Relaxed structures from a DFT study of interstitial Ru in MgAl2O4 (Fd-3m)

They can include metastable forms and reference structures, such as a clean host or a free molecule. Learned potentials proposed many of the starting structures, and made any amorphous part.

A periodic cell (Al52Mg26O104Ru, charge +5, atomic moments summing to 2.8 μB), relaxed in r2SCAN:
183
Lattice="12.1271 4.0424 0 4.0424 0 12.1271 0 -12.1271 4.0424" pbc="T T T"
Mg 9.092 1.045 1.024
O 10.032 -2.17 1.895
O 1.915 -2.107 1.909
O 4.139 0.116 1.92
O 12.244 0.118 1.908
Al 2.024 -4.037 2.022
Al 6.087 -0.005 2.033
Al 12.146 1.999 1.999
Al 8.102 -2.003 2.061
O 8.007 -0.11 2.147
O 10.257 2.167 2.124
O 3.923 -4.151 2.15
O 6.2 -1.916 2.151
Mg 3.039 -1.019 3.048
Mg 11.113 -0.997 3.005
Mg 7.05 -5.041 3.061
O 6.152 -8.193 3.942
O 3.915 -5.965 3.947
O 2.11 -4.16 3.938
O 10.254 -4.159 3.933
Al 12.127 -4.027 3.916
O 6.191 -0.109 3.938
O 12.046 2.132 3.905
Al 6.072 -10.101 4.045
Al 8.055 -8.081 4.049
Al 10.031 -6.079 4.019
Al 2.036 -6.043 4.016
O 8.003 -1.915 3.956
Al 10.107 2.018 4.037
O 9.98 -7.973 4.148
O 12.038 -5.942 4.094
Al 4.033 -4.036 4.057
O 12.212 -2.168 4.148
Al 6.069 -2.021 4.06
Al 8.099 -0.003 4.056
O 4.138 -10.22 4.17
O 1.867 -7.989 4.164
O 8.167 -6.168 4.151
O 5.938 -3.929 4.168
O 4.145 -2.123 4.167
O 10.03 0.116 4.159
O 1.875 0.158 4.159
O 8.218 1.913 4.157
Mg 1.214 -11.256 4.911
Mg 5.083 1.015 5.043
Mg 5.064 -7.059 5.055
Mg 9.113 -3.055 5.078
Mg 13.161 1.023 5.058
O 9.937 -6.186 5.933
O 10.029 1.925 5.948
O 5.95 -10.213 5.972
Al 4.081 -10.127 6.047
Al 2.091 -8.047 5.996
O 8.168 -7.978 5.963
O 1.869 -6.188 5.95
O 4.122 -3.932 5.964
O 5.939 -2.132 5.966
Al 12.119 -1.914 5.969
O 8.222 0.122 5.97
Al 10.037 -8.102 6.053
Al 8.069 -6.057 6.073
Al 6.028 -4.043 6.063
O 12.204 -3.952 6.121
Al 4.039 -2.017 6.061
Al 2.045 -0.004 6.085
Al 10.109 0.042 6.053
O 2.011 -9.961 6.188
O 3.904 -8.188 6.209
O 12.037 -8.001 6.196
O 6.164 -5.957 6.195
Mg 11.756 -5.912 6.222
O 7.962 -4.147 6.194
O 2.117 -1.871 6.173
O 10.243 -1.892 6.191
O 3.924 -0.061 6.17
O 12.045 -0.099 6.213
Mg 7.08 -1.018 7.047
Mg 7.086 -9.109 7.088
Mg 3.006 -5.055 7.097
O 3.9 -9.953 7.972
O 1.926 -8.159 7.997
O 10.245 -8.184 7.979
O 7.964 -5.936 7.993
O 6.131 -4.158 7.985
O 12.006 -2.058 7.965
O 3.92 -1.888 7.967
O 10.267 -0.093 7.987
Al 2.076 -10.149 8.083
Al 12.117 -8.18 8.098
Al 4.15 -8.069 8.079
Al 6.058 -6.058 8.089
Al 7.981 -4.057 8.062
Ru 12.035 -3.946 8.08
Al 10.015 -1.906 8.081
Al 4.084 -0.028 8.107
Al 12.15 0.132 8.107
Al 14.152 2.059 8.095
O 5.964 -7.99 8.232
O 4.139 -6.197 8.199
O 12.21 -5.961 8.17
O 10.151 -3.922 8.189
O 8.21 -2.175 8.166
O 5.998 0.086 8.202
O 14.02 0.137 8.188
O 12.241 1.977 8.195
Mg 9.116 -7.045 9.082
Mg 5.034 -3.004 9.085
Mg 9.116 1.042 9.101
O 8.208 -3.96 9.948
Mg 13.996 -3.653 9.945
O 3.964 -7.982 9.979
O 12.237 -7.924 9.965
O 5.923 -6.201 10.009
O 14.01 -6.034 9.978
O 12.04 -4.109 10.04
O 10.01 -2.157 9.964
O 4.193 0.08 10.044
O 12.226 0.132 9.979
O 14.03 1.934 9.99
Al 8.103 -10.089 10.106
Al 6.112 -8.086 10.131
Al 4.061 -5.982 10.121
Al 8.085 -2.028 10.105
Al 6.122 -0.041 10.079
Al 14.14 0.032 10.107
Al 12.124 2.057 10.127
O 6.171 -9.979 10.223
O 8 -8.175 10.216
Al 12.1 -6.112 10.181
O 10.243 -5.904 10.225
O 3.938 -4.112 10.221
Al 10.017 -4.028 10.203
O 6.214 -1.95 10.189
O 14.272 -1.836 10.245
O 8.039 -0.143 10.183
O 10.216 2.151 10.223
Mg 11.106 -9.065 11.119
Mg 7.055 -5.057 11.109
Mg 11.142 -1.016 11.11
Mg 15.148 3.02 11.129
Mg 3.172 -9.28 11.254
O 6.286 -0.197 11.95
O 8.001 -9.98 12.014
O 6.169 -8.202 12.013
O 14.267 -8.133 12.011
O 3.938 -5.929 12.024
O 12.043 -5.891 12.012
O 10.262 -4.117 12.024
O 8.03 -1.96 11.996
O 14.264 -0.062 12.036
O 12.012 2.145 12.027
Al 8.101 -8.066 12.126
Al 4.051 -4.013 12.129
O 14.028 -3.942 12.076
Al 6.107 -2.062 12.108
Al 8.152 -0.037 12.105
Al 6.125 -10.127 12.153
O 10.014 -7.937 12.235
O 8.202 -6.144 12.229
Al 10.091 -6.059 12.162
O 5.962 -3.933 12.24
O 4.182 -2.097 12.248
Al 14.163 -1.933 12.158
O 10.02 0.108 12.25
O 4.246 -10.29 12.317
Al 12.117 -4.017 12.264
O 12.25 -2.146 12.257
Mg 5.071 -7.055 13.115
Mg 13.131 -7.071 13.171
Mg 9.101 -3.029 13.188
O 8.198 -7.951 14.026
O 9.997 -6.145 14.039
O 5.993 -10.246 14.091
O 12.287 -3.953 14.076
Al 4.094 -10.167 14.177
O 3.957 -8.238 14.219
Al 10.103 -8.071 14.16
Al 8.082 -6.051 14.152
Al 14.173 -4.052 14.159
O 12.005 -8.17 14.273
O 6.165 -5.957 14.265
O 14.307 -5.961 14.266
Mg 7.11 -9.078 15.149

A periodic cell (Al24Mg12O48Ru, charge +4, atomic moments summing to 1.9 μB), relaxed in r2SCAN with forces of up to 0.15 eV/Å left:
85
Lattice="-8.0847 -4.0424 4.0424 -4.0424 4.0424 8.0847 -4.0424 8.0847 -4.0424" pbc="T T T"
Al -3.922 6.058 -2.009
Al -6.035 8.03 -2.019
Al -2.02 3.944 -1.945
O -5.927 6.011 -1.911
Ru -5.817 2.099 -0.09
O -9.896 3.855 -0.088
O -4.118 6.156 -0.11
O -5.925 7.964 -0.124
Al -1.937 1.962 0.034
Al -8.08 4.085 0.039
Al -6.004 6.116 0.034
O -3.966 1.867 0.121
O -6.081 4.083 0.092
O -7.894 5.93 0.121
Mg -11.044 4.982 1.045
Mg -7.03 9.064 1.055
Mg -7.254 0.777 1.261
O -3.933 0.063 1.91
O -2.131 1.848 1.919
O -10.102 1.875 1.916
O -7.904 4.13 1.912
O -6.108 5.923 1.908
O -5.924 2.112 1.958
Al -8.03 6.057 2.038
O -12.216 3.879 2.127
Al -6.022 4.07 2.127
O -9.945 6.165 2.133
Al -10.077 8.055 2.061
Al -3.956 1.958 2.159
O -4.14 3.857 2.2
O -8.168 7.962 2.168
O -8.248 -0.284 2.277
Mg -4.983 7.031 3.04
Mg -5.037 -1.048 3.075
Mg -9.027 3.012 3.058
O -8.144 6.15 3.933
O -8.155 -2.016 4.013
O -9.991 -0.199 4.012
O -4.187 2.049 3.985
O -5.963 3.842 3.975
Al -12.085 4.013 4.028
Al -10.039 6.012 3.975
Al -7.962 8.053 4.033
Al -8.083 -0.094 4.136
Al -4.038 3.97 4.103
O -9.947 7.939 4.091
O -6.162 0.089 4.184
O -7.95 1.848 4.174
Al -6.063 1.972 4.208
O -10.165 4.143 4.152
O -11.939 5.927 4.156
O -6.059 8.172 4.176
O -7.916 9.967 4.168
Mg -11.262 9.184 4.905
Mg -11.149 0.926 5.057
Mg -7.082 5.019 5.099
O -7.88 8.191 5.947
O -7.95 0.074 6.024
Al -10.089 3.936 6.003
O -11.965 4.141 5.951
O -3.89 4.07 5.993
Al -12.129 6.01 6
O -10.136 5.962 6.01
O -6.191 1.864 6.063
Al -8.121 1.972 6.06
Al -14.12 8.031 6.094
O -10.054 2.088 6.208
O -8.214 3.877 6.185
O -13.944 6.128 6.234
O -5.95 6.067 6.244
O -12.07 7.931 6.195
Mg -9.713 7.936 6.2
Mg -9.073 -1.091 7.07
Mg -5.02 2.99 7.12
O -8.329 2.15 7.957
O -10.003 4.111 7.963
O -11.925 6.157 7.986
Al -10.15 1.855 8.092
Al -8.026 3.943 8.083
Al -14.159 6.012 8.118
O -10.188 -0.003 8.237
O -12 1.85 8.245
O -6.184 4.09 8.219
O -10.181 1.853 10.009
Al -12.127 1.906 10.182

A periodic cell (Al52Mg26O104Ru, charge +4, atomic moments summing to 1.9 μB), relaxed in r2SCAN:
183
Lattice="12.1271 4.0424 0 4.0424 0 12.1271 0 -12.1271 4.0424" pbc="T T T"
Mg 9.073 1.011 1.012
O 9.96 -2.153 1.919
O 1.89 -2.125 1.898
O 4.152 0.12 1.895
O 12.218 0.112 1.897
Al 2.01 -4.033 2.006
Al 8.064 -2.006 2.033
Al 6.053 0.006 2.008
Al 12.112 2.009 1.977
O 3.95 -4.145 2.136
O 6.165 -1.934 2.132
O 7.956 -0.117 2.114
O 10.195 2.151 2.104
Mg 3.016 -0.995 2.995
Mg 11.118 -1.034 3.011
Mg 6.862 -4.886 3.183
O 6.22 -8.161 3.895
O 3.951 -5.934 3.933
O 12.054 -5.941 3.939
O 2.119 -4.143 3.924
O 10.244 -4.13 3.948
O 7.947 -1.938 3.914
O 6.155 -0.105 3.913
O 11.994 2.149 3.925
O 8.181 -6.153 3.998
Al 2.021 -6.058 4.044
Al 12.16 -4.028 4.048
Al 8.061 -0.013 4.019
Al 10.061 1.98 3.975
O 4.156 -10.195 4.14
Al 6.039 -10.097 4.053
Al 8.093 -8.077 4.107
O 9.972 -7.946 4.144
Al 10.187 -6.028 4.072
Al 3.986 -4.002 4.065
Al 6.036 -1.975 4.051
O 9.972 0.069 4.102
O 8.16 1.898 4.104
O 1.933 -7.958 4.155
O 5.846 -3.838 4.245
O 4.11 -2.076 4.17
O 12.244 -2.12 4.154
O 1.848 0.086 4.165
Mg 1.044 -11.113 5.026
Mg 9.092 -3.025 5.048
Mg 5.07 1.029 5.045
Mg 13.098 0.987 5.014
Mg 5.043 -7.083 5.062
O 9.907 1.803 5.838
O 5.957 -10.196 5.934
O 8.174 -7.933 5.947
O 9.967 -6.158 5.934
O 8.158 0.076 5.921
O 1.906 -6.166 5.956
O 4.1 -3.874 6.001
O 12.247 -3.942 5.955
O 5.947 -2.087 5.976
Al 4.1 -1.986 6.039
Al 10.063 -0.06 6.019
Al 8.035 1.99 6.016
Al 4.04 -10.103 6.059
O 12 -8.186 6.116
Al 2.026 -8.082 6.06
Al 10.089 -8.073 6.052
Al 8.065 -6.028 6.08
Al 6.034 -4.008 6.112
Al 12.128 -2.044 6.052
O 2.128 -1.873 6.141
O 2.124 -10.006 6.18
O 3.93 -8.199 6.183
O 6.163 -5.933 6.153
O 7.956 -4.145 6.155
O 10.218 -1.927 6.174
O 3.922 -0.079 6.193
O 12.002 -0.092 6.196
Mg 7.05 -9.077 7.071
Mg 3.041 -5.085 7.07
Mg 11.119 -5.06 7.063
Mg 7.092 -1.014 7.099
O 3.919 -10.012 7.976
O 2.115 -8.208 7.973
O 10.222 -8.199 7.985
Al 12.108 -8.102 7.95
O 7.964 -5.945 7.967
O 6.168 -4.151 7.985
O 4.023 -1.851 7.972
O 11.997 -1.949 7.977
O 10.199 -0.108 7.965
Al 2.022 -10.091 8.061
Al 4.036 -8.092 8.094
Al 6.052 -6.063 8.089
Al 8.081 -4.05 8.094
Al 10.088 -2.055 8.082
Al 12.061 -0.105 8.074
Al 4.11 0.08 8.102
Ru 14.173 2.021 8.086
O 5.948 -7.968 8.2
O 4.144 -6.18 8.204
O 12.2 -6.241 8.222
O 10.002 -3.964 8.203
O 8.203 -2.152 8.204
O 13.958 0.029 8.209
O 5.985 0.139 8.191
O 12.132 2.154 8.199
Mg 9.085 -7.046 9.074
Mg 5.078 -3.055 9.133
Mg 13.131 -3.061 9.093
Mg 9.079 1.002 9.103
Al 2.086 -12.065 10.038
O 4.141 -7.981 10.003
O 5.946 -6.173 10.004
O 14.022 -6.17 9.978
O 8.21 -3.951 10.012
O 10.015 -2.152 9.999
O 4.169 0.124 9.982
O 12.195 0.144 9.957
O 14.001 1.902 10.03
Al 6.056 -8.077 10.1
Al 4.033 -6.081 10.108
Al 12.128 -6.044 10.076
Al 10.103 -4.046 10.102
Al 8.091 -2.027 10.114
Al 14.122 -0.072 10.142
Al 6.088 0.007 10.107
Al 12.064 1.993 10.145
O 6.176 -9.983 10.217
O 8.014 -8.195 10.212
O 10.249 -5.979 10.243
O 3.884 -4.154 10.196
O 6.184 -1.908 10.208
O 14.219 -1.933 10.228
O 7.989 -0.116 10.216
O 10.216 2.166 10.208
O 12.265 -7.988 10.333
O 12.04 -4.196 10.257
Mg 10.827 -9.206 10.926
Mg 3.021 -9.095 11.134
Mg 7.069 -5.058 11.12
Mg 11.1 -1.018 11.124
Mg 15.174 3.091 11.125
O 8.019 -9.974 11.999
O 6.193 -8.178 12.012
O 14.236 -8.09 12.033
O 3.912 -5.946 12.017
O 10.262 -4.185 12.033
O 7.979 -1.913 12.012
O 6.183 -0.114 12.006
O 14.218 -0.116 12.013
O 12.033 2.184 11.983
Al 6.088 -10.084 12.131
Al 8.058 -8.081 12.106
O 12.077 -6.114 12.104
Al 10.072 -6.039 12.118
Al 4.032 -4.039 12.117
Al 12.143 -3.989 12.124
Al 6.064 -2.02 12.113
Al 14.147 -2.027 12.141
Al 8.087 0.001 12.117
O 4.178 -10.185 12.234
O 10.146 -7.962 12.237
Al 12.435 -7.929 12.235
O 8.23 -6.181 12.246
O 5.945 -3.935 12.226
O 4.133 -2.133 12.207
O 10.008 0.133 12.224
O 14.024 -3.934 12.256
O 12.217 -2.143 12.264
Mg 5.065 -7.053 13.122
Mg 9.091 -3.028 13.117
O 5.975 -10.204 14.031
O 8.224 -7.952 14.016
O 10.109 -6.163 14.046
O 12.226 -4.087 14.05
Al 4.068 -10.086 14.146
O 12.081 -8.123 14.054
Mg 12.477 -6.16 14.054
Al 10.063 -8.082 14.161
Al 8.068 -6.038 14.162
Al 14.227 -4.009 14.169
O 3.971 -8.165 14.264
O 6.185 -5.942 14.252
O 14.319 -5.917 14.287
Mg 7.073 -9.078 15.152

A periodic cell (Al24Mg12O48Ru), relaxed in r2SCAN with forces of up to 0.23 eV/Å left:
85
Lattice="-8.0847 -4.0424 4.0424 -4.0424 4.0424 8.0847 -4.0424 8.0847 -4.0424" pbc="T T T"
Al -4.017 6.04 -1.995
Al -6.069 8.059 -2.025
O -5.945 6.157 -1.925
O -10.005 3.935 -0.115
O -4.15 6.187 -0.118
O -5.967 7.967 -0.118
Al -2.002 2.034 0.002
Al -8.07 4.039 -0.026
Al -6.052 6.044 -0.014
O -6.153 4.123 0.077
O -7.951 5.928 0.094
O -3.884 2.01 0.2
Mg -7.1 1.058 1.028
Mg -11.089 5.059 1.035
Mg -7.117 9.12 1.011
O -3.928 0.124 1.896
O -2.065 1.871 1.883
O -7.961 4.13 1.895
O -6.151 5.91 1.912
O -10.166 1.914 1.953
Al -3.985 2.057 2.009
Al -6.05 4.015 1.984
Al -8.062 6.032 2.003
Al -9.96 8.078 1.995
O -8.152 -0.104 2.14
Al -10.058 0.033 2.059
O -5.916 2.123 2.118
O -12.234 3.91 2.101
O -4.156 3.982 2.132
O -9.974 6.183 2.107
O -8.056 7.873 2.127
Mg -5.004 -1.039 2.999
Mg -5.04 7.1 2.976
Mg -9.046 3.045 3.09
O -4.035 2.169 3.822
O -8.17 -1.936 3.933
O -5.982 3.899 3.931
O -8.245 6.208 3.886
O -9.965 8.028 3.891
O -9.939 -0.09 3.984
Al -8.02 -0.043 4.024
Al -5.946 1.934 4.002
Al -12.141 4.062 4.019
Al -4.024 4.057 4.024
Al -10.135 6.111 4.011
Al -8.049 8.082 4.031
O -6.121 0.054 4.129
O -7.929 1.822 4.12
O -10.222 4.193 4.139
O -12.05 5.964 4.095
O -6.125 8.17 4.176
O -7.885 9.945 4.224
Mg -7.001 5.368 4.941
Mg -11.143 1.018 5.026
Mg -11.124 9.126 5.005
O -5.453 1.757 5.829
O -12.045 4.199 5.918
O -3.868 4.202 5.919
O -10.355 6.092 5.893
O -7.897 0.07 5.965
Al -10.142 4.191 6.05
Al -12.182 6.107 6.016
O -7.931 8.172 5.974
Al -8.304 1.812 6.076
O -10.053 2.218 6.139
Ru -6.758 3.36 6.072
O -12.267 8.018 6.144
O -14.062 6.199 6.167
O -5.897 6.246 6.209
O -8.379 4.67 6.272
Mg -9.064 6.981 7.02
Mg -9.114 -1.015 7.054
Mg -4.726 3.062 7.177
O -8.321 2.153 8.027
O -10.073 3.98 7.972
O -12.243 6.19 7.952
O -10.206 0.161 8.144
Al -10.169 2.082 8.099
Al -8.183 4.139 8.095
Al -14.102 6.058 8.109
O -12.054 1.932 8.186
O -6.194 4.103 8.159
O -10.226 1.948 9.99
Al -10.087 0.044 10.081
Al -12.109 2.045 10.105

A periodic cell (Al52Mg26O104Ru, charge -2), relaxed in r2SCAN with forces of up to 0.23 eV/Å left:
183
Lattice="12.1271 4.0424 0 4.0424 0 12.1271 0 -12.1271 4.0424" pbc="T T T"
Mg 9.045 1.086 1.122
O 4.171 0.085 1.902
O 9.993 -2.167 1.965
O 1.99 -2.117 2.03
Al 6.075 -0.006 2.02
O 12.265 0.163 2.016
Al 2.04 -3.998 2.092
Al 8.087 -2.03 2.052
O 6.18 -1.897 2.148
O 3.94 -4.14 2.171
O 7.971 -0.11 2.163
O 10.234 2.149 2.213
Al 12.187 2.083 2.17
Mg 11.107 -1.004 3.048
Mg 7.06 -5.089 3.092
Mg 3.064 -0.957 3.101
O 12.039 -5.974 3.949
O 6.179 -0.093 3.946
O 6.159 -8.167 3.984
O 3.935 -5.94 3.978
O 10.222 -4.188 3.977
O 2.147 -4.144 3.994
O 7.982 -1.894 3.955
O 12.026 2.158 4.035
O 4.169 -10.258 4.133
Al 6.064 -10.096 4.052
Al 8.103 -8.083 4.054
O 1.896 -7.992 4.133
Al 2.008 -6.067 4.059
Al 10.148 -6.125 4.059
Al 12.128 -4.062 4.056
Al 4.067 -4.014 4.059
Al 6.079 -1.998 4.059
Al 8.084 0.004 4.068
Al 10.11 2.03 4.094
O 10.046 -8.029 4.168
O 8.249 -6.189 4.156
O 5.981 -3.897 4.153
O 4.189 -2.096 4.162
O 12.217 -2.149 4.15
O 9.987 0.113 4.169
O 1.903 0.155 4.178
O 8.204 1.904 4.177
Mg 9.103 -3.03 5.047
Mg 0.987 -11.181 5.053
Mg 5.078 1.051 5.065
Mg 5.035 -7.053 5.159
Mg 13.157 1.006 5.15
O 5.97 -10.239 5.947
O 1.888 -6.215 5.913
O 4.21 -3.871 5.921
Al 4.025 -10.164 6.034
Al 2.02 -8.129 6.04
O 8.23 -7.982 5.959
O 10.02 -6.189 5.969
O 12.231 -3.955 5.958
O 5.983 -2.101 5.962
O 8.197 0.102 5.978
O 9.986 1.906 5.983
O 3.911 -8.331 6.062
Al 10.127 -8.094 6.092
Al 8.13 -6.049 6.055
O 6.293 -5.909 6.076
Al 6.104 -4.013 6.063
Al 4.06 -1.974 6.072
Al 12.116 -2.033 6.075
O 2.154 -1.799 6.112
O 11.955 -0.137 6.143
Al 10.098 -0.024 6.078
Al 8.106 2.005 6.103
O 2.105 -10.06 6.156
O 8.016 -4.121 6.192
O 10.193 -1.933 6.182
O 3.96 -0.058 6.175
O 12.019 -8.139 6.295
Mg 3.109 -5.074 6.878
Mg 7.125 -9.135 7.041
Mg 11.104 -5.049 7.086
Mg 7.077 -1.007 7.111
O 4.329 -6.377 7.643
O 13.972 0.25 7.777
O 3.95 -10.037 7.934
O 2.153 -8.257 7.919
O 10.202 -8.184 8.034
Al 4.098 -8.129 7.989
Al 6.072 -6.088 8.006
O 7.987 -5.94 7.966
O 6.168 -4.154 7.972
O 3.921 -1.871 7.96
O 11.972 -1.938 7.975
O 10.196 -0.117 7.975
Al 14.114 2.07 8.024
Al 2.019 -10.104 8.075
Al 8.075 -4.04 8.101
Al 10.097 -2.027 8.102
Al 4.041 0.033 8.082
Al 12.132 0.027 8.091
O 12.175 1.981 8.136
O 6.088 -8.022 8.166
Al 12.11 -8.04 8.153
O 12.215 -6.133 8.239
O 9.989 -3.945 8.228
O 8.194 -2.139 8.216
O 5.957 0.134 8.199
Mg 9.07 -7.052 9.107
Mg 13.076 -3.198 9.08
Mg 4.919 -3.114 9.123
Ru 14.515 -1.285 9.133
Mg 9.117 1.014 9.113
O 4.328 -8.108 9.905
Al 6.151 -8.129 10.048
O 12.227 -7.927 10.03
O 5.957 -6.185 9.963
O 14.03 -6.125 10.006
O 8.174 -3.942 10.018
O 9.987 -2.141 10.023
O 4.166 0.117 9.992
O 12.08 0.291 9.995
Al 12.027 2.123 10.04
O 13.879 2.109 9.951
Al 2.041 -12.059 10.115
Al 12.106 -6.048 10.15
Al 10.078 -4.047 10.146
Al 8.067 -2.029 10.118
Al 6.072 -0.012 10.101
O 6.235 -10.02 10.234
O 8.013 -8.199 10.249
O 6.178 -1.915 10.221
O 7.991 -0.119 10.207
O 10.149 2.211 10.235
Al 4.105 -6.286 10.288
O 10.175 -5.962 10.257
O 11.953 -4.184 10.28
O 14.417 -2.832 10.521
Al 14.127 0.368 10.473
O 3.783 -3.236 10.638
Mg 11.061 -9.03 11.107
Mg 2.968 -8.921 11.074
Mg 7.023 -5.032 11.142
Mg 11.18 -1.016 11.091
Mg 15.282 2.897 11.094
O 6.171 -8.176 12.016
O 14.26 -8.143 12
O 7.981 -1.912 12.031
O 6.218 -0.088 12.016
O 12.005 2.16 12.028
Al 6.052 -10.089 12.136
O 7.98 -9.982 12.056
O 11.969 -5.977 12.066
O 3.999 -5.864 12.106
O 10.184 -4.158 12.064
Al 8.118 -0.016 12.11
O 4.14 -10.168 12.226
Al 8.066 -8.071 12.162
Al 10.068 -6.054 12.16
Al 12.109 -4.074 12.203
Al 14.144 -2.094 12.167
Al 6.071 -1.979 12.182
O 14.209 -0.116 12.247
O 10.026 0.094 12.231
O 9.955 -7.948 12.276
O 8.152 -6.151 12.268
Al 4.041 -3.924 12.268
O 5.953 -3.878 12.304
O 12.241 -2.164 12.274
O 13.973 -4.093 12.447
O 4.238 -1.901 12.517
Mg 5.074 -7.081 13.206
Mg 13.15 -7.067 13.162
Mg 9.091 -3.014 13.173
O 5.956 -10.21 14.041
Al 4.041 -10.11 14.148
O 8.151 -7.944 14.074
O 9.954 -6.149 14.076
O 12.181 -3.931 14.129
Al 10.057 -8.034 14.205
Al 8.065 -6.042 14.189
Al 14.118 -4.087 14.236
O 3.93 -8.208 14.289
O 11.952 -8.124 14.275
O 14.27 -6 14.32
O 6.169 -5.922 14.299
Mg 7.079 -9.12 15.185

A periodic cell (Al24Mg12O48Ru, charge -1, atomic moments summing to 0.9 μB), relaxed in r2SCAN with forces of up to 0.31 eV/Å left:
85
Lattice="-8.0847 -4.0424 4.0424 -4.0424 4.0424 8.0847 -4.0424 8.0847 -4.0424" pbc="T T T"
Al -2.054 4.038 -1.981
Al -4.042 6.048 -2.012
Al -6.045 8.095 -2.015
O -5.938 6.175 -1.902
O -10.018 3.873 -0.052
O -4.143 6.186 -0.112
O -5.924 7.97 -0.104
Al -8.109 4.076 -0.016
Al -6.05 6.072 0.005
Al -2.038 2.052 0.061
O -6.169 4.163 0.11
O -7.965 5.965 0.099
O -3.839 2.017 0.195
Mg -11.115 5.062 0.972
Mg -7.059 9.088 0.991
Mg -7.209 1.352 1.13
O -10.23 1.91 1.928
O -2.094 1.921 1.95
O -7.959 4.143 1.901
O -6.141 5.979 1.92
O -3.858 0.158 1.974
Al -3.988 2.061 2.047
Al -6.027 4.089 2.042
Al -8.056 6.074 2.002
O -5.877 2.212 2.145
O -12.22 3.931 2.122
O -9.979 6.168 2.091
O -8.164 7.965 2.109
O -8.277 -0.016 2.183
O -4.114 4 2.183
Mg -5.067 -1.018 2.953
Mg -9.116 3.055 3.038
Mg -4.956 7.099 3.107
O -4.113 2.141 3.924
O -5.982 3.909 3.937
O -8.175 6.164 3.899
O -9.959 7.976 3.853
O -8.275 -1.906 4.003
O -10 -0.078 3.965
Al -8.086 0.008 4.023
Al -6 2.006 3.989
Al -12.111 4.05 4.035
Al -10.102 6.08 3.98
Al -8.072 8.062 4.042
O -6.154 0.101 4.119
O -7.904 1.938 4.065
Al -4.078 4.029 4.093
O -10.203 4.18 4.142
O -12.028 5.948 4.102
O -6.181 8.19 4.174
O -7.989 9.966 4.17
Mg -11.128 1.021 5.028
Mg -7.043 5.082 5.041
Mg -11.008 9.018 5.083
O -6.082 1.905 5.849
O -10.254 6.114 5.79
O -7.941 0.117 5.899
Al -7.925 2.093 5.911
O -11.99 4.173 5.93
Al -6.026 0.001 6.005
O -9.839 2.104 5.99
O -3.986 3.999 5.997
Al -12.128 6.093 6.023
O -8.008 8.166 5.979
Al -10.088 4.139 6.079
Al -14.209 8.038 6.128
O -8.168 3.961 6.176
O -14.04 6.153 6.168
O -12.285 8.024 6.153
O -6.017 6.173 6.257
Mg -9.031 -1.043 7.017
Mg -5.134 2.964 7.14
Mg -9.149 6.943 7.135
Al -9.614 1.672 7.728
O -7.855 1.974 7.769
O -9.93 4.822 7.785
O -12.29 6.24 7.919
Al -8.16 4.097 8.137
Al -14.167 6.048 8.091
O -10.183 0.044 8.195
O -6.188 4.166 8.221
O -12.31 1.779 8.375
Ru -10.548 3.211 8.881
Al -12.257 1.857 10.225
O -10.419 1.727 10.414

A periodic cell (Al24Mg12O48Ru, charge -1, atomic moments summing to 0.9 μB), relaxed in r2SCAN with forces of up to 0.25 eV/Å left:
85
Lattice="-8.0847 -4.0424 4.0424 -4.0424 4.0424 8.0847 -4.0424 8.0847 -4.0424" pbc="T T T"
Al -4.071 5.895 -1.893
Al -5.957 8.421 -1.736
O -5.912 5.238 -1.627
Al -2.072 2.092 -0.113
O -10.068 3.945 -0.075
O -4.153 6.227 -0.063
Al -6.102 5.961 0.044
O -5.994 7.957 0.024
O -3.997 2.036 0.051
Al -8.141 4.033 0.088
O -8 5.936 0.137
O -6.267 4.019 0.333
Mg -7.044 1.064 1.001
Mg -11.169 5.103 1.003
Mg -7.12 9.123 1.083
O -3.998 0.254 1.873
O -10.295 1.959 1.899
O -2.205 2.065 1.852
Al -4.111 2.103 1.963
O -8.062 4.17 2.001
O -6.21 5.941 1.958
Al -8.125 6.059 2.04
O -8.169 -0.056 2.103
Al -6.136 4.047 2.127
O -10.01 6.18 2.128
O -8.217 7.939 2.098
O -5.99 2.152 2.195
O -4.192 3.979 2.157
O -12.228 4.517 2.431
Mg -4.994 -0.986 2.994
Mg -5.063 7.069 3.026
Mg -9.18 3.041 3.076
O -8.221 -1.867 3.889
O -9.999 -0.052 3.878
O -4.145 2.159 3.947
O -8.204 6.171 3.939
O -9.997 7.945 3.891
O -7.961 9.934 3.913
Al -8.088 0.02 4.014
Al -6.074 2.008 4.043
O -5.959 3.945 3.999
Al -4.021 4.068 4.027
Al -8.08 8.076 4
O -6.175 0.095 4.127
O -8.002 1.916 4.135
Al -10.122 6.08 4.063
O -6.142 8.229 4.099
Al -12.126 4.113 4.154
O -10.239 4.198 4.211
O -12.021 6.116 4.313
Mg -11.3 8.83 4.99
Ru -9.93 10.734 5.002
Mg -11.121 0.999 5.067
Mg -7.094 5.083 5.108
O -7.989 0.112 5.929
O -6.2 1.882 5.9
O -3.887 4.216 5.902
O -7.856 8.118 5.887
Al -6.075 -0.019 6.041
Al -8.114 2.033 6.041
O -12.027 4.191 6.012
O -10.228 5.989 6.011
O -8.261 3.931 6.125
Al -10.116 4.082 6.088
Al -12.149 6.097 6.15
O -5.902 6.258 6.068
O -10.032 2.148 6.155
O -14.057 6.201 6.172
O -12.324 7.97 6.292
Mg -5.024 3.065 6.836
Mg -9.21 7.292 7.022
Mg -9.061 -1.02 7.06
O -6.262 4.319 7.74
O -8.249 2.115 7.93
O -10.003 3.957 7.971
Al -8.097 4.118 8.041
O -12.3 6.178 8.036
Al -10.108 2.044 8.066
Al -14.207 6.088 8.064
O -10.185 0.126 8.18
O -11.993 1.937 8.167
O -10.2 1.942 9.985
Al -14.101 4.069 10.03
Al -10.117 0.022 10.125
Al -12.105 2.072 10.076
